Relaxed structures from a DFT study of interstitial Mo in GeO2 (P42/mnm)

They can include metastable forms and reference structures, such as a clean host or a free molecule. Learned potentials proposed many of the starting structures, and made any amorphous part.

A periodic cell (Ge78MoO156, charge +5, atomic moments summing to 0.9 μB), relaxed in r2SCAN:
235
Lattice="0 13.235 2.8701 -13.235 0 2.8701 8.8233 4.4117 11.4803" pbc="T T T"
O -5.288 0.856 1.437
O -0.956 0.89 1.426
O -0.888 5.294 1.445
Ge -2.224 2.421 1.507
O 1.3 1.385 2.785
O -7.474 1.42 2.864
O -3.081 1.418 2.857
O -5.751 3.071 2.863
O -1.328 3.119 2.914
Ge -4.441 4.441 2.886
Ge 0.001 4.487 2.9
O -3.087 5.756 2.871
O 1.358 5.78 2.877
O -5.753 7.45 2.865
O -1.364 7.444 2.876
Ge -0.007 8.723 2.875
O -3.103 10.125 2.87
O -1.272 11.681 2.876
O -9.903 0.752 4.155
O -3.418 12.468 4.208
Ge -6.596 2.242 4.321
Ge -2.234 2.236 4.335
Ge 2.18 2.195 4.306
Ge -11.028 2.452 4.339
O -7.954 3.568 4.302
O -3.567 3.565 4.307
O 0.868 3.565 4.297
O -12.4 3.651 4.305
O -9.681 5.256 4.315
O -5.281 5.253 4.327
O -0.857 5.285 4.332
Ge -11.002 6.614 4.306
Ge -6.59 6.593 4.31
Ge -2.23 6.592 4.317
Ge 2.238 6.592 4.324
O -7.914 7.936 4.282
O -3.548 7.955 4.306
O 0.89 7.952 4.319
O -9.629 9.592 4.319
O -5.271 9.646 4.312
O -0.85 9.614 4.309
Ge -2.224 10.854 4.338
Ge -6.613 10.954 4.315
O 0.858 12.296 4.36
O -7.547 1.355 5.696
O 3.082 3.041 5.732
O -1.347 3.069 5.749
O -7.46 5.759 5.747
O 1.357 5.75 5.75
O -10.135 7.448 5.747
O -5.743 7.444 5.747
O -1.364 7.445 5.748
Ge -8.731 8.708 5.735
Ge -4.419 8.768 5.749
O -11.874 10.124 5.748
O -10.125 11.77 5.725
O -5.734 11.882 5.707
O -1.348 11.865 5.69
Ge -8.619 13.278 5.716
Ge -4.389 13.272 5.741
O -10.128 3.06 5.769
O -5.762 3.052 5.758
Ge -8.776 4.435 5.753
Ge -4.405 4.398 5.765
Ge 0.009 4.406 5.756
O -3.076 5.744 5.755
O 3.09 7.457 5.755
Ge -0.027 8.739 5.765
O 1.314 10.109 5.778
O -7.483 10.164 5.753
O -3.103 10.164 5.761
Ge -0.084 13.28 5.769
Mo -11.532 13.102 5.899
O 3.542 9.672 7.145
O -3.536 12.402 7.146
O 0.848 12.406 7.133
Ge -6.638 2.189 7.176
O -7.95 3.549 7.184
O -3.55 3.541 7.194
O 0.876 3.552 7.186
O 5.304 3.563 7.208
O -5.265 5.24 7.199
O 3.556 5.249 7.188
O -9.667 5.254 7.184
O -0.858 5.255 7.19
Ge -6.578 6.577 7.192
Ge -2.211 6.588 7.19
Ge 2.21 6.6 7.186
O -7.903 7.923 7.195
O -3.542 7.949 7.183
O 0.851 7.938 7.194
O -9.596 9.562 7.166
O -5.265 9.654 7.17
O -0.876 9.665 7.162
Ge -6.567 10.998 7.173
Ge -2.202 11.03 7.18
Ge 2.186 11.031 7.185
O -7.967 12.387 7.163
O -5.288 14.096 7.16
O -0.895 14.115 7.176
Ge -10.949 10.687 7.255
O -5.753 3.044 8.621
O -1.345 3.054 8.616
Ge -8.814 4.396 8.623
Ge -4.408 4.381 8.637
Ge -0.002 4.399 8.617
Ge 4.432 4.431 8.616
O -7.468 5.742 8.623
O -3.08 5.739 8.63
O 1.338 5.748 8.627
O 5.744 5.815 8.632
O -5.732 7.452 8.623
O -1.35 7.451 8.619
O 3.067 7.46 8.618
Ge -8.756 8.76 8.64
Ge -4.393 8.813 8.609
Ge -0.022 8.818 8.607
Ge 4.37 8.851 8.594
O -7.481 10.177 8.595
O -3.07 10.186 8.599
O 1.321 10.182 8.595
O -10.182 11.812 8.553
O -5.764 11.895 8.589
O -1.342 11.899 8.589
O 3.048 11.895 8.589
Ge -8.837 13.189 8.612
Ge -4.418 13.243 8.602
Ge -0.005 13.245 8.608
Ge 4.395 13.241 8.598
O -3.084 14.593 8.611
O 1.333 14.589 8.6
Ge -6.605 6.6 10.035
Ge -2.227 6.603 10.038
Ge 2.161 6.633 10.042
Ge 6.602 6.825 9.971
O 0.856 7.984 10.043
O -5.269 9.699 10.017
O -0.869 9.693 10.032
O 3.514 9.699 10.024
Ge -6.622 11.03 10.033
Ge -2.208 11.05 10.03
Ge 2.178 11.048 10.027
O -7.982 12.372 10.031
O -3.561 12.388 10.029
O 0.852 12.388 10.03
O 5.248 12.381 10.031
O -9.736 14.054 9.996
O -5.302 14.085 10.031
O -0.87 14.097 10.034
O 3.533 14.088 10.032
Ge -2.21 15.437 10.048
Ge 2.219 15.452 10.043
O 0.866 3.546 10.056
O -3.543 3.551 10.096
O -5.278 5.242 10.084
O -0.892 5.236 10.075
O 3.536 5.259 10.055
O -7.94 7.961 10.077
O -3.535 7.981 10.055
O 5.232 8.018 10.051
O -5.721 7.514 11.441
O -1.301 7.476 11.442
Ge -4.405 8.896 11.45
Ge -4.423 4.413 11.514
Ge -0.028 4.373 11.472
Ge 4.218 4.356 11.483
Ge 7.08 4.534 11.478
O -3.092 5.797 11.542
O 1.304 5.763 11.514
O 5.778 5.804 11.483
O 3.071 7.47 11.461
O 7.47 7.533 11.479
Ge 0.014 8.874 11.463
Ge 4.357 8.893 11.469
O -7.498 10.176 11.463
O -3.06 10.199 11.466
O 1.343 10.189 11.468
O 5.732 10.183 11.469
O -5.779 11.895 11.465
O -1.344 11.896 11.465
O 3.056 11.88 11.464
O 7.456 11.872 11.474
Ge -4.429 13.234 11.466
Ge -0.014 13.24 11.463
Ge 4.371 13.214 11.465
O -7.503 14.588 11.477
O -3.081 14.581 11.478
O 1.34 14.584 11.461
O 5.723 14.574 11.457
O 3.111 16.283 11.514
O -5.367 5.297 12.929
Ge 2.203 6.683 12.896
Ge -2.194 6.823 12.858
O 0.86 7.995 12.903
O 5.225 8.016 12.9
O -3.558 8.064 12.905
O -5.303 9.709 12.892
O -0.866 9.687 12.905
O 3.52 9.69 12.919
Ge -6.654 11.048 12.895
Ge -2.197 11.048 12.9
Ge 2.198 11.041 12.901
Ge 6.58 11.031 12.911
O -3.563 12.363 12.895
O 0.871 12.378 12.888
O 5.263 12.38 12.902
O 7.976 14.025 12.922
O -5.287 14.078 12.92
O -0.859 14.078 12.914
O 3.538 14.073 12.914
Ge 6.603 15.267 12.883
Ge -6.606 15.437 12.911
Ge -2.207 15.424 12.892
Ge 2.179 15.399 12.894
O -1.02 5.161 13.029
O 5.409 16.874 13.019
O -3.148 6.047 14.317
O -1.301 7.528 14.34
Ge -4.434 8.931 14.339
Ge 0.04 8.877 14.346
O -3.06 10.202 14.346
O 1.356 10.186 14.346
O -1.327 11.877 14.345
Ge -4.43 13.171 14.328
Ge 0.028 13.192 14.32
Ge 4.379 13.186 14.345
O -3.086 14.527 14.318
O 1.334 14.565 14.353
O -1.323 16.219 14.363
O 3.05 16.223 14.354
O -5.73 16.256 14.418
Ge -2.151 15.209 15.706
O -3.529 12.364 15.781
O -3.426 16.776 15.806
O 0.876 16.783 15.77

A periodic cell (Ge78MoO156, charge +1, atomic moments summing to 0.9 μB), relaxed in r2SCAN with forces of up to 0.25 eV/Å left:
235
Lattice="0 13.235 2.8701 -13.235 0 2.8701 8.8233 4.4117 11.4803" pbc="T T T"
O -5.273 0.855 1.435
O -0.891 5.289 1.435
O -0.956 0.871 1.549
Ge -2.254 2.266 1.458
O -7.429 1.382 2.87
O -3.108 1.389 2.886
O -5.745 3.076 2.874
O -1.361 3.088 2.885
Ge -4.414 4.427 2.881
Ge -0.023 4.444 2.886
O -7.473 5.764 2.872
O -3.074 5.765 2.869
O 1.339 5.769 2.871
O -5.751 7.47 2.881
O -1.353 7.472 2.872
Ge -4.412 8.811 2.868
Ge -0.012 8.803 2.877
O -3.074 10.155 2.872
O -1.373 11.822 2.888
O 1.271 1.374 2.994
Mo -11.311 0.221 3.052
Ge -6.591 2.232 4.325
Ge -2.209 2.206 4.318
Ge 2.203 2.198 4.338
Ge -11.144 2.307 4.336
O -12.432 3.614 4.292
O -7.961 3.552 4.303
O -3.551 3.563 4.31
O 0.865 3.581 4.311
O -9.684 5.273 4.312
O -5.272 5.266 4.315
O -0.866 5.281 4.319
Ge -11.027 6.624 4.308
Ge -6.611 6.601 4.314
Ge -2.21 6.609 4.302
Ge 2.211 6.606 4.313
O -7.949 7.946 4.301
O -3.542 7.956 4.301
O 0.865 7.961 4.312
O -9.666 9.647 4.32
O -5.252 9.656 4.313
O -0.856 9.67 4.318
Ge -6.577 10.984 4.306
Ge -2.233 10.983 4.331
O -3.534 12.381 4.312
O 1.02 12.308 4.494
O -10.176 3.039 5.737
O -1.341 3.063 5.745
Ge -8.825 4.403 5.739
Ge -4.401 4.408 5.745
Ge 0.007 4.409 5.748
O -7.475 5.749 5.745
O -3.065 5.755 5.736
O 1.345 5.762 5.748
O -10.161 7.466 5.747
O -5.75 7.459 5.743
O -1.349 7.464 5.736
O 3.079 7.459 5.748
Ge -8.783 8.774 5.743
Ge -4.396 8.784 5.739
O -7.459 10.147 5.742
O -5.737 11.867 5.734
O -1.325 11.862 5.736
Ge -4.404 13.24 5.745
O -5.753 3.065 5.755
O 3.075 3.052 5.751
Ge -0.011 8.788 5.757
O 1.362 10.091 5.809
O -11.891 10.154 5.759
O -3.07 10.156 5.759
O -10.124 11.796 5.78
Ge -8.55 13.194 5.767
Ge 0.018 13.219 5.808
O -9.601 13.908 7.145
Ge -6.625 2.194 7.178
O -7.969 3.542 7.174
O -3.545 3.549 7.176
O 0.868 3.555 7.185
O 5.284 3.557 7.186
O 3.54 5.25 7.174
O -9.686 5.254 7.176
O -5.267 5.257 7.173
O -0.852 5.261 7.182
Ge -6.603 6.595 7.181
Ge -2.195 6.599 7.162
Ge 2.21 6.609 7.183
O -7.937 7.94 7.185
O -3.535 7.949 7.171
O 0.852 7.938 7.192
O -9.648 9.613 7.183
O -5.248 9.646 7.17
O 3.559 9.65 7.185
O -0.858 9.672 7.182
Ge -6.555 10.971 7.186
Ge -2.195 11.03 7.184
Ge 2.225 11.014 7.212
O -7.848 12.315 7.207
O -3.539 12.385 7.171
O 0.871 12.354 7.224
O -5.282 14.083 7.179
O -0.895 14.064 7.208
Ge -11 10.854 7.264
O -5.754 3.058 8.606
O -1.334 3.057 8.612
O 3.07 3.063 8.625
Ge -8.817 4.405 8.614
Ge -4.41 4.398 8.604
Ge 0.01 4.401 8.621
Ge 4.41 4.415 8.612
O 1.349 5.749 8.622
O -7.472 5.75 8.613
O -3.07 5.752 8.581
O 5.699 5.807 8.592
O -5.74 7.461 8.611
O -1.339 7.469 8.594
O 3.074 7.458 8.619
Ge -8.789 8.786 8.633
Ge -4.384 8.807 8.602
Ge 0.007 8.824 8.613
Ge 4.404 8.823 8.612
O -7.464 10.151 8.616
O -3.063 10.179 8.606
O 1.36 10.164 8.629
O -5.722 11.86 8.618
O -1.338 11.889 8.613
O 3.084 11.885 8.626
Ge -8.784 13.168 8.641
Ge -4.409 13.235 8.612
Ge 0.003 13.239 8.636
Ge 4.409 13.251 8.62
O -7.485 14.578 8.6
O -3.077 14.595 8.616
O 1.343 14.586 8.643
O -10.084 11.783 8.651
O -3.53 3.552 10.034
O -5.273 5.249 10.04
Ge -6.603 6.607 10.044
Ge -2.213 6.614 9.991
Ge 2.196 6.607 10.049
Ge 6.564 6.664 10.021
O -3.54 7.995 10.039
O 0.881 7.976 10.043
O -5.286 9.684 10.012
O -0.843 9.7 10.037
O 3.544 9.688 10.045
Ge -6.614 11.028 10.047
Ge -2.197 11.05 10.039
O -3.539 12.401 10.04
O 5.264 12.392 10.049
O -9.682 14.068 10.039
O -5.281 14.089 10.044
Ge -2.203 15.438 10.047
O 0.865 3.557 10.07
O -0.864 5.258 10.05
O 3.546 5.26 10.063
O -7.941 7.959 10.06
O 5.258 7.992 10.056
Ge 2.212 11.045 10.053
O -7.929 12.381 10.073
O 0.866 12.38 10.061
O -0.86 14.094 10.058
O 3.546 14.097 10.054
Ge 2.205 15.444 10.064
O -3.053 5.817 11.407
O -1.28 7.504 11.394
Ge -4.449 8.899 11.441
O -3.087 10.239 11.447
Ge -4.365 4.427 11.46
Ge -0.033 4.406 11.494
Ge 4.412 4.403 11.487
Ge 8.398 4.53 11.473
O 1.312 5.77 11.512
O 5.772 5.762 11.491
O -5.741 7.478 11.482
O 3.073 7.477 11.471
O 7.476 7.475 11.465
Ge 0.042 8.868 11.467
Ge 4.392 8.86 11.481
O -7.489 10.177 11.477
O 1.366 10.188 11.487
O 5.735 10.192 11.481
O -5.755 11.885 11.477
O -1.336 11.9 11.482
O 3.073 11.892 11.489
O 7.462 11.895 11.482
Ge -4.412 13.234 11.477
Ge 0.003 13.238 11.489
Ge 4.401 13.242 11.484
O -7.483 14.591 11.488
O -3.064 14.584 11.481
O 1.345 14.587 11.497
O 5.751 14.579 11.472
O -5.488 5.176 12.795
Ge -2.212 6.904 12.801
O -3.5 8.235 12.841
Ge 2.231 6.652 12.905
O 0.872 7.983 12.91
O 5.255 7.996 12.909
O -5.329 9.716 12.902
O -0.858 9.696 12.895
O 3.541 9.688 12.925
Ge -2.211 11.042 12.907
Ge 2.214 11.043 12.926
Ge 6.601 11.041 12.913
Ge -6.646 11.054 12.91
O -3.555 12.381 12.914
O 0.87 12.377 12.919
O 5.268 12.382 12.914
O -5.277 14.084 12.91
O -0.851 14.088 12.926
O 3.55 14.091 12.923
O 7.965 14.088 12.922
Ge -6.603 15.446 12.917
Ge -2.194 15.434 12.905
Ge 2.204 15.442 12.926
Ge 6.599 15.409 12.896
O 5.286 16.793 12.918
O -0.939 5.213 13.031
O -3.464 6.143 13.794
O -1.344 7.54 14.323
Ge 0.006 8.844 14.347
Ge -4.454 8.887 14.326
Ge -4.428 13.22 14.346
Ge 0.012 13.218 14.348
O -3.068 14.556 14.33
O -3.082 10.21 14.357
O -1.339 11.887 14.351
O 1.354 14.57 14.362
O -5.713 16.259 14.356
O -1.316 16.253 14.362
O 3.085 16.279 14.36
O -3.444 16.809 15.743
O -3.549 12.387 15.789
Ge -2.205 15.332 15.758
O 0.896 16.769 15.769

A periodic cell (Ge32MoO64, charge +6), relaxed in HSE06 with forces of up to 0.16 eV/Å left:
97
Lattice="0 8.8233 -5.7402 8.8233 0 -5.7402 -8.8233 0 -5.7402" pbc="T T T"
O 1.05 8.08 -15.921
O -1.298 7.423 -14.385
O 1.283 5.776 -14.305
Ge -2.212 6.463 -12.999
O 0.764 3.642 -12.911
O -0.885 5.27 -12.925
Ge 2.208 6.637 -12.896
O -3.463 7.937 -12.95
O 0.867 8.022 -12.931
O 5.284 7.957 -12.899
O 1.244 1.411 -11.48
O -1.366 3.05 -11.481
O 2.989 3.034 -11.48
Ge -0.08 4.474 -11.48
Ge 4.406 4.476 -11.481
O -3.07 5.752 -11.48
O 1.297 5.81 -11.48
O 5.747 5.768 -11.48
O -5.649 7.293 -11.477
O -1.419 7.513 -11.481
O 3.052 7.489 -11.48
Ge -2.804 8.652 -11.48
Ge 8.592 8.77 -11.48
Ge -2.26 2.213 -10.053
O 5.231 3.571 -10.062
Ge 2.208 6.637 -10.064
Ge 6.604 6.593 -10.055
O 5.284 7.957 -10.062
O -0.887 0.824 -10.027
Ge 2.079 2.496 -9.953
O -3.562 3.56 -10.03
O 0.764 3.642 -10.05
O -5.268 5.233 -10.04
O 3.508 5.248 -10.049
O -0.885 5.27 -10.036
Ge -6.657 6.417 -9.969
Ge -2.212 6.463 -9.962
O -3.463 7.937 -10.01
O 0.867 8.023 -10.03
Ge 8.767 4.428 -8.652
O 5.735 5.739 -8.652
O 1.283 5.777 -8.655
Ge 4.457 8.773 -8.666
Ge -0.034 0.027 -8.59
O -3.1 1.362 -8.57
O 1.317 1.421 -8.63
O -5.749 3.083 -8.623
O -1.355 3.063 -8.635
O 3.074 3.083 -8.599
O 7.468 3.062 -8.586
Ge -4.412 4.414 -8.596
Ge -0.056 4.428 -8.569
Ge 4.411 4.414 -8.625
O -3.088 5.739 -8.568
O -5.745 7.436 -8.645
O -1.297 7.423 -8.576
O 3.078 7.436 -8.575
Ge -4.367 8.773 -8.555
Ge -6.744 2.497 -7.268
Ge 2.167 6.416 -7.251
O -5.371 0.812 -7.162
O 3.546 0.838 -7.198
Ge 2.233 2.215 -7.173
Ge 6.563 2.213 -7.168
Ge -2.203 2.341 -7.209
O -3.593 3.571 -7.158
O 0.866 3.574 -7.186
O 5.262 3.561 -7.191
O -5.316 5.248 -7.172
O 3.556 5.234 -7.18
O -0.873 5.257 -7.157
Ge -2.219 6.593 -7.166
O -0.947 0.819 -7.121
O 1.053 8.081 -7.036
Ge 4.395 0.005 -5.74
Mo -6.167 0.141 -5.742
Ge 0.154 0.089 -5.741
O 5.751 1.335 -5.74
O 1.373 1.404 -5.74
O -3.122 1.501 -5.74
O -1.343 3.083 -5.74
O 3.078 3.05 -5.74
Ge 0.001 4.382 -5.74
Ge 4.422 4.368 -5.74
O 1.34 5.747 -5.74
O -1.353 7.406 -5.74
O -0.948 0.819 -4.361
O -5.371 0.809 -4.321
O 3.546 0.838 -4.283
Ge 2.233 2.215 -4.308
Ge -2.204 2.342 -4.272
O 0.866 3.574 -4.294
O -0.873 5.256 -4.324
Ge -0.035 0.029 -2.893
O -3.1 1.362 -2.911
O 1.317 1.421 -2.85
O -0.886 0.824 -1.453

A periodic cell (Ge32MoO64, charge +5, net moment 1 μB), relaxed in HSE06 with forces of up to 0.20 eV/Å left:
97
Lattice="0 8.8233 -5.7402 8.8233 0 -5.7402 -8.8233 0 -5.7402" pbc="T T T"
O 0.883 7.929 -15.73
O -1.326 7.471 -14.374
O 1.347 5.734 -14.325
O 0.856 3.619 -12.923
O -0.859 5.28 -12.926
Ge -2.166 6.62 -12.9
Ge 2.192 6.612 -12.911
O -3.505 7.994 -12.934
O 0.865 7.986 -12.913
O 5.348 7.995 -12.868
O 1.292 1.617 -11.517
O -1.348 3.084 -11.478
Ge 4.429 4.437 -11.477
Ge -0.012 4.473 -11.484
O -3.053 5.782 -11.474
O 1.345 5.779 -11.48
O -5.674 7.367 -11.499
O 3.052 7.43 -11.484
O -1.341 7.496 -11.466
Ge 4.275 8.742 -11.477
Mo -7.054 8.696 -11.287
O 5.366 8.019 -10.094
O -0.919 0.908 -9.995
Ge -2.198 2.378 -9.954
Ge 2.216 2.44 -10.012
O -3.536 3.556 -10.047
O 0.844 3.622 -10.04
O 5.294 3.572 -10.048
O -5.178 5.179 -10.042
O -0.854 5.278 -10.029
O 3.556 5.257 -10.043
Ge -6.506 6.305 -9.964
Ge 6.605 6.493 -10
Ge -2.152 6.62 -10.043
Ge 2.203 6.608 -10.047
O -3.533 8.005 -10.031
O 0.886 7.976 -10.012
O 1.332 1.375 -8.661
O -3.088 1.408 -8.577
O 5.711 1.396 -8.636
O 3.114 3.044 -8.588
O -5.697 3.054 -8.64
O -1.315 3.102 -8.565
Ge -4.357 4.389 -8.568
Ge 0.012 4.438 -8.589
Ge 4.441 4.411 -8.643
O 1.355 5.749 -8.624
O -3.055 5.762 -8.634
O 5.761 5.763 -8.578
O -5.734 7.408 -8.637
O 3.133 7.416 -8.628
O -1.307 7.461 -8.555
Ge -4.372 8.782 -8.58
Ge 4.43 8.819 -8.619
Ge -0.048 0.041 -8.525
Ge 6.614 2.361 -7.25
Ge 2.289 6.446 -7.252
O 3.551 0.809 -7.193
Ge -2.179 2.239 -7.158
Ge 2.197 2.189 -7.174
Ge -6.594 2.391 -7.234
O -3.518 3.573 -7.157
O 0.892 3.564 -7.177
O 5.278 3.557 -7.181
O 3.6 5.208 -7.18
O -5.254 5.266 -7.187
O -0.818 5.259 -7.15
Ge -2.205 6.489 -7.208
O -5.378 0.755 -7.07
O -0.866 0.873 -7.136
O 1.038 7.995 -7.144
Ge -4.179 0.052 -5.762
Ge 4.462 4.375 -5.755
Ge 0.02 0.003 -5.702
Ge 7.274 0.194 -5.726
O 1.366 1.338 -5.737
O 5.854 1.302 -5.742
O -3.039 1.411 -5.726
O 3.102 3.024 -5.749
O -5.719 3.11 -5.75
O -1.324 3.059 -5.726
Ge 0.024 4.362 -5.732
O -3.062 5.747 -5.736
O 1.406 5.743 -5.725
O -1.299 7.331 -5.732
O -5.476 0.746 -4.462
O 3.565 0.832 -4.303
O -0.841 0.853 -4.27
Ge -2.171 2.219 -4.3
Ge 2.21 2.195 -4.319
O 0.897 3.568 -4.295
O -0.825 5.259 -4.309
Ge 0.038 0.007 -2.852
O -1.327 3.09 -2.896
Ge -0.003 4.416 -2.876
O 1.361 1.385 -2.833
O -0.924 0.897 -1.46

A periodic cell (Ge32MoO64, charge +4, net moment 2 μB), relaxed in HSE06 with forces of up to 0.27 eV/Å left:
97
Lattice="0 8.8233 -5.7402 8.8233 0 -5.7402 -8.8233 0 -5.7402" pbc="T T T"
O 0.937 7.878 -15.722
Ge -0.001 4.435 -14.356
O -1.328 7.458 -14.372
O 1.359 5.723 -14.307
Ge 0.04 8.798 -14.33
Ge 4.413 8.804 -14.334
O 0.848 3.63 -12.919
O -0.872 5.274 -12.914
Ge -2.173 6.628 -12.9
Ge 2.211 6.602 -12.902
O -3.519 8.005 -12.922
O 0.886 7.97 -12.907
O 5.34 7.994 -12.878
O 1.31 1.692 -11.475
O -1.353 3.067 -11.474
Ge -4.4 4.41 -11.474
Ge -0.014 4.475 -11.474
O -3.072 5.792 -11.474
O 1.35 5.774 -11.474
O -5.691 7.353 -11.474
O 3.068 7.427 -11.474
O -1.342 7.492 -11.474
Ge 4.309 8.74 -11.474
Mo -7.05 8.758 -11.474
O 5.339 7.993 -10.07
O -0.893 0.91 -9.979
Ge -2.222 2.367 -9.955
Ge 2.226 2.429 -9.989
O -3.554 3.568 -10.049
O 0.846 3.629 -10.029
O 5.314 3.575 -10.041
O -5.236 5.212 -10.027
O -0.872 5.275 -10.034
O 3.567 5.252 -10.039
Ge -6.573 6.426 -9.963
Ge 6.602 6.51 -9.997
Ge -2.173 6.628 -10.048
Ge 2.211 6.602 -10.046
O -3.52 8.004 -10.026
O 0.886 7.97 -10.041
O -3.097 1.4 -8.582
O 1.367 1.38 -8.649
O 5.726 1.399 -8.626
O -5.699 3.055 -8.634
O -1.328 3.098 -8.575
O 3.124 3.055 -8.574
Ge -4.377 4.413 -8.575
Ge -0.001 4.435 -8.593
Ge 4.446 4.413 -8.634
O 1.36 5.722 -8.642
O -3.067 5.764 -8.635
O 5.757 5.764 -8.573
O -5.705 7.411 -8.593
O 3.118 7.412 -8.615
O -1.328 7.459 -8.577
Ge 0.039 8.798 -8.619
Ge 4.413 8.804 -8.614
Ge 6.602 2.367 -7.253
O -0.838 0.849 -7.184
O 3.57 0.833 -7.166
Ge -2.161 2.215 -7.166
Ge 2.201 2.194 -7.159
Ge -6.596 2.429 -7.219
O -3.51 3.575 -7.167
O 0.882 3.559 -7.182
O 5.269 3.567 -7.159
O 3.587 5.212 -7.181
O -5.257 5.252 -7.169
O -0.837 5.256 -7.158
Ge 2.25 6.426 -7.245
Ge -2.221 6.51 -7.211
O 0.935 7.877 -7.226
O -5.404 0.758 -7.069
Ge 0.017 0.003 -5.734
Ge -4.204 0.051 -5.734
Ge 7.396 0.213 -5.734
O 1.362 1.341 -5.734
O 5.895 1.26 -5.734
O -3.033 1.401 -5.734
O -1.311 3.046 -5.734
O 3.088 3.036 -5.734
O -5.691 3.11 -5.734
Ge -4.371 4.426 -5.734
Ge 0.029 4.373 -5.734
O 1.39 5.715 -5.734
O -3.061 5.753 -5.734
O -1.324 7.346 -5.734
O -5.405 0.758 -4.399
O -0.838 0.849 -4.284
O 3.57 0.833 -4.302
Ge -2.161 2.215 -4.302
Ge 2.201 2.194 -4.309
O 0.882 3.559 -4.286
O -0.838 5.256 -4.31
O -1.328 3.098 -2.893
O 1.367 1.38 -2.819
O -0.893 0.91 -1.49

A periodic cell (Ge32MoO64, charge +3, net moment 1 μB), relaxed in HSE06 with forces of up to 0.26 eV/Å left:
97
Lattice="0 8.8233 -5.7402 8.8233 0 -5.7402 -8.8233 0 -5.7402" pbc="T T T"
O 1.052 8.075 -15.91
O -1.249 7.435 -14.395
O 1.299 5.771 -14.326
Ge 4.405 8.822 -14.297
O -3.429 7.966 -13.042
O 0.836 3.646 -12.925
O -0.865 5.256 -12.915
Ge -2.128 6.573 -12.945
Ge 2.229 6.636 -12.909
O 0.887 8 -12.925
O 5.287 7.975 -12.907
O 1.31 1.54 -11.481
O -1.316 3.039 -11.48
O 3.066 3.111 -11.48
Ge -4.366 4.378 -11.48
Ge 4.427 4.443 -11.48
Ge -0.018 4.453 -11.48
O -3.067 5.81 -11.48
O 1.341 5.798 -11.481
O 5.755 5.779 -11.48
O -5.694 7.063 -11.48
O -1.377 7.508 -11.481
O 3.085 7.467 -11.48
Ge -3.806 8.682 -11.48
Ge 4.414 8.82 -11.481
Ge 8.64 8.784 -11.481
Ge -2.221 2.21 -10.055
O 5.29 3.56 -10.054
Ge 2.228 6.636 -10.052
O 5.287 7.974 -10.054
O -0.861 0.826 -10.038
Ge 2.161 2.435 -9.967
O -3.512 3.564 -10.047
O 0.836 3.646 -10.036
O -5.252 5.174 -10.027
O -0.865 5.256 -10.046
O 3.559 5.262 -10.034
Ge -6.625 6.379 -10.007
Ge -2.127 6.573 -10.016
Ge 6.609 6.599 -10.035
O 0.887 8 -10.036
O -3.428 7.966 -9.919
O -5.743 3.1 -8.652
O -5.744 7.425 -8.652
Ge 4.405 8.822 -8.664
Ge 0.035 0.037 -8.597
O -3.085 1.372 -8.604
O 1.295 1.44 -8.602
O 5.739 1.372 -8.616
O -1.331 3.046 -8.636
O 7.492 3.046 -8.585
O 3.079 3.101 -8.568
Ge -4.361 4.404 -8.596
Ge -0.041 4.414 -8.581
Ge 4.462 4.404 -8.624
O -3.045 5.763 -8.614
O 1.3 5.771 -8.634
O 5.779 5.763 -8.607
O -1.249 7.436 -8.566
O 3.08 7.425 -8.569
O -5.433 0.924 -7.295
Ge -6.662 2.435 -7.254
O -0.87 0.846 -7.179
O 3.537 0.839 -7.167
Ge -2.163 2.242 -7.206
Ge 2.199 2.213 -7.158
Ge 6.602 2.21 -7.165
O -3.533 3.56 -7.166
O 0.858 3.572 -7.181
O 5.312 3.564 -7.174
O -0.893 5.238 -7.169
O 3.573 5.175 -7.194
O -5.264 5.262 -7.187
Ge 2.199 6.379 -7.213
Ge -2.215 6.599 -7.186
O 1.052 8.076 -7.05
Ge 0.019 0.023 -5.74
Mo -6.165 0.075 -5.74
O 5.771 1.343 -5.74
O -2.997 1.414 -5.741
O 1.335 1.372 -5.74
O -1.332 3.05 -5.74
O 3.082 3.041 -5.741
Ge -0.033 4.371 -5.74
O 1.275 5.691 -5.74
O -1.339 7.416 -5.74
O -0.87 0.846 -4.302
O 3.537 0.838 -4.314
Ge -2.163 2.242 -4.275
Ge 2.2 2.213 -4.322
O 0.858 3.572 -4.3
O -0.893 5.238 -4.311
O -5.432 0.925 -4.185
Ge 0.034 0.038 -2.884
O 1.295 1.44 -2.879
Ge -0.041 4.414 -2.9
O -0.862 0.826 -1.442
